DFT results

With PBEsol, we obtain for LaNbO4 (P-4m2) (at 12 GPa) an a-axis length of 3.543 Å, a c-axis length of 5.530 Å, a volumetric mass density of 7.075 g/cc, a ⟨d$_{NN}$⟩ of 2.132 Å and an average nearest-neighbor distance at the 4-coordinate La site of 2.263 Å. In experiments on LaNbO4 (monoclinic, C2/c) at ambient pressure, the density is 5.906 g/cm³ (powder, X-ray density, XRD unit cell). With PBEsol, we obtain for Si$_{2}$CGe (P3m1, No. 156) (-0.5% (0001) biaxial strain) a mean atomic volume of 15 A^3/atom. Calculations on novgorodovaite (CaCH$_{2}$O$_{3}$Cl) with r²SCAN yield an a-axis length of 9.808 Å, a lattice constant b of 7.330 Å, a c-axis length of 6.931 Å, a volumetric mass density of 2.430 g/cc, a ⟨d$_{NN}$⟩ of 1.414 Å and a β angle of the conventional unit cell of 131.0 °. Experiment gives CaCH2O3Cl (C2/m) b = 7.38 Å (single crystal, 297 K, single-crystal X-ray diffraction, on the paper's own axes). Calculations on a two-dimensional structure of InS (ΔL/L$_{0}$ = +1.5% along the in-plane direction orthogonal to a shortest lattice vector, other dimensions clamped) with r²SCAN yield an ionisation energy of 6.6 eV. With r²SCAN, we obtain for Li3SrAlTe4 (P-43m) a harmonic mean of the directional hole effective masses of 0.840 m0. Calculations on KLaAu$_{4}$O$_{8}$ (I$\bar{4}$, No. 82) (+2% (001) biaxial strain) with PBEsol yield a mean atomic volume of 14 A^3/atom. With r²SCAN, we obtain for CuZr (Pm$\bar{3}$m, No. 221) (remark: doubtful) a total magnetic moment per atom of 0.4 Bohr magnetons per atom. With r²SCAN, we obtain for CaB$_{2}$MnO$_{6}$ (R$\bar{3}$, No. 148) a total magnetic moment per atom of 0.3 Bohr magnetons per atom. Calculations on CuBiSe2 (R3m) with PW91 yield an average DOS within approximately ±0.2 eV of the Fermi level of 0.419 states/eV per atom and an average electron speed at the Fermi level of 4.167 10⁵ m/s. With r2SCAN+rVV10, we obtain for CoFe (P$\bar{6}$m2, No. 187) (remark: doubtful: a missing or small moment may come from starting with too little spin, or none) an average DOS within approximately ±0.2 eV of the Fermi level of 1.664 states/eV per atom and an average electron speed at the Fermi level of 2.645 10⁵ m/s. With PBE, we obtain for Ge$_{2}$HfSiO$_{6}$ (P4/mmm, No. 123) a volumetric mass density of 6.302 g/cc, a ⟨d$_{NN}$⟩ of 2.007 Å, an a-axis length of 3.972 Å, a c-axis length of 7.480 Å and an average nearest-neighbor distance at the 6-coordinate Si site of 1.877 Å. With MACE-MPA-0+D3(BJ) (machine-learned potential), we obtain for ordered HgSe$_{0.5}$Te$_{0.5}$ (P$\bar{4}$m2, No. 115) (remark: without LO-TO splitting) a maximum zone-center phonon frequency (no LO-TO splitting) of 139 1/cm. Calculations on CuGaS$_{2}$ (P3m1, No. 156) (-1% (10$\bar{1}$0) biaxial strain) with PET-OMAD-S (machine-learned potential) yield a mean atomic volume of 18 A^3/atom. Measurements on unstrained CuGaS2 (I-42d) find a volume of 18.75 Å³/atom (diffraction). With PBEsol, we obtain for InBNP (P3m1, No. 156) an E$_{f}$ of -0.2 eV/atom. With rev-vdW-DF2, we obtain for LaNi2As2 (I4/mmm) an E$_{f}$ of -0.9 eV/atom. Calculations on HfWO$_{5}$ (I4mm, No. 107) with PBEsol yield a minimum optical phonon frequency ω$_{min}$ at the Γ point (imaginary modes negative) of -168.0 1/cm. With PBEsol, we obtain for AuLiTe$_{4}$ (P2/c, No. 13) (using the AuAgTe$_{4}$ cell parameters) a calculated energy band gap of 0.1 eV. Calculations on Hf3WO8 (P-4m2) with PET-OMAD-S (machine-learned potential) yield an isotropic shear modulus μ (Hill approximation) of 95.52 GPa, a Young's modulus E in the Hill approximation of 246.5 GPa, a second-order elastic constant C$_{11}$ of 428.9 GPa, a second-order elastic constant C$_{12}$ of 221.2 GPa, a second-order elastic constant C$_{13}$ of 64.53 GPa and a second-order elastic constant C$_{33}$ of 293.1 GPa. With rSCAN, we obtain for In4SbAs3 (P-43m) a calculated energy band gap of 0.0 eV. With r²SCAN, we obtain for NaV$_{2}$TiF$_{11}$ (C2/m, No. 12) a maximum atom-resolved spin moment of 1.820 Bohr magnetons. Calculations on TiSn$_{2}$S$_{5}$Se (P3m1, No. 156) (+1.5% strain applied along the [0001] axis) with PBE+D3(BJ) yield a mean strain normal to the load axis of -0.119 %. Calculations on anti-K2NiF4-type Ba$_{4}$As$_{2}$O (+2.4% (100) biaxial strain) with PBEsol+D3 yield a CBM effective mass of 0.21 m0. With MS2, we obtain for KLiH2Te2 (Pm) (+1.6% uniaxial strain along [001]) a harmonic mean of the directional hole effective masses of 0.913 m0. Calculations on Bi$_{2}$S$_{3}$ (R$\bar{3}$m, No. 166) with optB88-vdW (remark: without LO-TO splitting) yield a maximum zone-center phonon frequency (no LO-TO splitting) of 253 1/cm.